First-principles data

alumotantite (aluminum tantalate) | r2SCAN | V/N 10 Å3/atom; vs lab value: volume 10.06 Å³/atom (diffraction)
thortveitite-type indium germanate | r2SCAN+rVV10, averaged at 300 K | average effective mass of holes 3.08 m0
PdSe4Te8Zn11 (space group P1, #1) | r2SCAN+rVV10 | incompressibility 55 GPa
Gd8RuTa7O32 (space group C2) | r2SCAN (remark: the magnetic order is undecided) | largest local moment 6.87 μ_B | saturation magnetization 0.06 T | energy change from FM to the most stable non-FM ordering -2 meV per magnetic atom